Calculated properties

Li2ClF (space group P4/mmm, #123) / PBE / bulk modulus: 41 GPa
PbTi2SnO6 (space group P4/mmm, #123) / PBE / E_form: -2.20 eV/atom
NaVSe2 (space group R-3m) / optB86b-vdW / total density of states (TDOS) at E_F: 1.568 states/eV per atom / average band velocity magnitude at E_F: 0.983 10⁵ m/s / spin polarization around the Fermi energy: 100 % / highest spin magnetic moment among all atomic sites: 1.923 Bohr magnetons
InSn (space group Pm-3m, #221) / PBE / mean atomic volume: 27.9 Å³ per atom
wurtzite indium arsenide / PBE+D3(BJ) (remark: without LO-TO splitting) / ω_max(Γ): 213 cm⁻¹ [experiment: InAs (P63mc): highest zone-centre phonon 217.2 cm⁻¹ (nanostructure, 78 K, Raman scattering)]
Ta2W2Se7Te (space group P1), +1.6% uniaxial strain along [001] / rev-vdW-DF2 (remark: doubtful) / density of electronic states g(E) within roughly 0.4 eV on either side of the Fermi level: 0.478 states/eV per atom
AlSb (space group F-43m) / PW91 / calculated band gap: 1.22 eV [experiment: band gap 1.62 eV (cubic, 298 K)]
CsCl-type cobalt aluminide, uniaxial strain ε = +2% along [111] / RPBE / mean atomic volume: 12.1 Å³ per atom